First-principles data

r²SCAN run on Bi10Mo3O24 (space group C2, monoclinic) finished: dominant Raman mode frequency = 877 1/cm, percentage of the total Raman spectral area in the strongest line = 20, Raman efficiency (strongest line) = 650 ×10⁻⁹ per cm per sr, Raman efficiency summed over all modes = 3200 ×10⁻⁹ per cm per sr, isotropic average of the electronic dielectric tensor = 5.14
r²SCAN run on La3Si6N11 (space group P4bm, tetragonal) finished: dominant Raman mode frequency = 174 1/cm, percentage of the total Raman spectral area in the strongest line = 21, Raman efficiency (strongest line) = 93 ×10⁻⁹ per cm per sr, Raman efficiency summed over all modes = 430 ×10⁻⁹ per cm per sr, isotropic average of the electronic dielectric tensor = 5.12
r²SCAN run on alpha-B (space group R-3m, rhombohedral) finished: dominant Raman mode frequency = 808 1/cm, percentage of the total Raman spectral area in the strongest line = 47, Raman efficiency (strongest line) = 3000 ×10⁻⁹ per cm per sr, Raman efficiency summed over all modes = 6400 ×10⁻⁹ per cm per sr, isotropic average of the electronic dielectric tensor = 9.02; vs observed: B (beta-rhombohedral, R-3m): electronic permittivity 8.4 (polycrystal, short-wavelength side of the 21 um absorption band)
r²SCAN+rVV10 and r²SCAN run on Ba(PF6)2 (space group P-4m2, tetragonal) finished: dominant Raman mode frequency = 713 1/cm, percentage of the total Raman spectral area in the strongest line = 54, Raman efficiency (strongest line) = 23 ×10⁻⁹ per cm per sr, Raman efficiency summed over all modes = 43 ×10⁻⁹ per cm per sr, isotropic average of the electronic dielectric tensor = 1.83
r²SCAN run on BaZn(BO3)F (space group P-6, hexagonal) finished: dominant Raman mode frequency = 210 1/cm, percentage of the total Raman spectral area in the strongest line = 42, Raman efficiency (strongest line) = 39 ×10⁻⁹ per cm per sr, Raman efficiency summed over all modes = 95 ×10⁻⁹ per cm per sr, isotropic average of the electronic dielectric tensor = 2.90
r²SCAN+rVV10 and r²SCAN run on W2SeS3 (space group Pm) finished: dominant Raman mode frequency = 264 1/cm, percentage of the total Raman spectral area in the strongest line = 25, Raman efficiency (strongest line) = 980 ×10⁻⁹ per cm per sr, Raman efficiency summed over all modes = 3900 ×10⁻⁹ per cm per sr, isotropic average of the electronic dielectric tensor = 10.97
r²SCAN run on InAl2P3 (space group Cc, monoclinic) finished: dominant Raman mode frequency = 308 1/cm, percentage of the total Raman spectral area in the strongest line = 31, Raman efficiency (strongest line) = 520 ×10⁻⁹ per cm per sr, Raman efficiency summed over all modes = 1700 ×10⁻⁹ per cm per sr, isotropic average of the electronic dielectric tensor = 8.02
r²SCAN+rVV10 and r²SCAN run on SrZnSnSe4 (space group Ama2, orthorhombic) finished: dominant Raman mode frequency = 196 1/cm, percentage of the total Raman spectral area in the strongest line = 43, Raman efficiency (strongest line) = 5100 ×10⁻⁹ per cm per sr, Raman efficiency summed over all modes = 12000 ×10⁻⁹ per cm per sr, isotropic average of the electronic dielectric tensor = 6.13
r²SCAN+rVV10 and r²SCAN run on Tl2ZnI4 (space group P2_1, monoclinic) finished: dominant Raman mode frequency = 127 1/cm, percentage of the total Raman spectral area in the strongest line = 36, Raman efficiency (strongest line) = 610 ×10⁻⁹ per cm per sr, Raman efficiency summed over all modes = 1700 ×10⁻⁹ per cm per sr, isotropic average of the electronic dielectric tensor = 4.96
r²SCAN run on full-Heusler Ni2HfSn finished: dominant Raman mode frequency = 113 1/cm
r²SCAN run on SrMg2Ga2N4 (space group Cm) finished: dominant Raman mode frequency = 450 1/cm, percentage of the total Raman spectral area in the strongest line = 17, Raman efficiency (strongest line) = 120 ×10⁻⁹ per cm per sr, Raman efficiency summed over all modes = 710 ×10⁻⁹ per cm per sr, isotropic average of the electronic dielectric tensor = 5.47
r²SCAN run on CaCO3-IIIb finished: dominant Raman mode frequency = 1106 1/cm, percentage of the total Raman spectral area in the strongest line = 22, Raman efficiency (strongest line) = 33 ×10⁻⁹ per cm per sr, Raman efficiency summed over all modes = 150 ×10⁻⁹ per cm per sr, isotropic average of the electronic dielectric tensor = 2.73; vs observed: CaCO3 (R-3c): electronic permittivity 2.17 (along c, infrared reflectance)